First-principles data

revTPSS predicts that HfGeO4 [#113] has a volume of 11 Å³ per atom. In experiments on HfGeO4 (I41/a), the volume is 10.34 Å³/atom (diffraction). DFT-LDA predicts that TaNiAl2 [I-4m2] (+3% uniaxial strain along [110]) has a volume of 14 Å³ per atom. DFT-LDA gives AlB4N4P [#160] a volume of 8 Å³ per atom. r2SCAN meta-GGA predicts that Ru7Ni3 [Amm2] (+1.6% biaxial strain in the (100) plane) has a volume of 13 Å³ per atom. GGA-PBE gives Ga5Sb4As [R3m] a volume of 29 Å³ per atom. PW91 gives magnesium lead zinc sulfide (MgPbZn3S5) [#160] a volume of 24 Å³ per atom. r2SCAN meta-GGA gives SnGeSi10 [#8] a volume of 21 Å³ per atom. SevenNet-0 (machine-learned potential) predicts that lanthanum lutetium aluminum oxide (La2LuAlO6) [#12] has a volume of 13 Å³ per atom. r2SCAN meta-GGA gives titanium molybdenum germanide (TiMoGe4) [#13] a volume of 16 Å³ per atom. GGA-PBEsol gives L11 CoPt (under uniaxial strain of -4.5% in the [0001] direction) a volume of 13 Å³ per atom. As measured, unstrained CoPt (P4/mmm) has a volume of 13.34 Å³/atom (diffraction). PET-MAD-S 1.6 (machine-learned potential) gives Cd4S3Te [#156] (under biaxial strain of -3.6% in the (0001) plane) a volume of 26 Å³ per atom. GGA-PBE gives AuCu3-type YIn3 [Pm-3m] a volume of 25 Å³ per atom. As measured, YIn3 (Pm-3m) has a volume of 24.33 Å³/atom (diffraction). GGA-PBEsol predicts that intermetallic TiTaMo2 [#44] (under biaxial strain of +2% in the (100) plane) has a volume of 16 Å³ per atom. GGA-PBEsol gives Nb6CP5 [#10] (at 6 GPa) a volume of 15 Å³ per atom. r2SCAN meta-GGA predicts that SiSn [#225] has a volume of 22 Å³ per atom. PET-OMat-S (machine-learned potential) predicts that potassium copper iron hydride (K2CuFeH6) [#123] has a volume of 11 Å³ per atom. GGA-PBE predicts that yttrium rhenium osmium silicide (YReOs2Si2) [#65] (at 1.5 GPa) has a volume of 16 Å³ per atom. PET-OMat-S (machine-learned potential) predicts that MnNi4Co5 [P3m1] (+3% uniaxial strain along [1-100]) has a volume of 11 Å³ per atom. PET-MAD-S 1.6 (machine-learned potential) predicts that C54-TiSi2 (under uniaxial strain of +1.2% in the [010] direction) has a volume of 14 Å³ per atom. In experiments on unstrained TiSi2 (Fddd), the volume is 14.14 Å³/atom (diffraction). GGA-PBEsol predicts that PbGeZr2O6 [#123] has a volume of 14 Å³ per atom. PET-MAD-S 1.6 (machine-learned potential) predicts that indium aluminum antimonide (InAlSb2) [#115] (under uniaxial strain of -0.5% in the [100] direction) has a volume of 32 Å³ per atom. GGA-PBEsol gives intermetallic MnRu6Al [#123] a volume of 13 Å³ per atom. r2SCAN meta-GGA predicts that W2TeReO12 [Pmmm] has a volume of 14 Å³ per atom. SCAN gives chalcopyrite CdGeAs2 (under biaxial strain of +0.75% in the (001) plane) a volume of 25 Å³ per atom.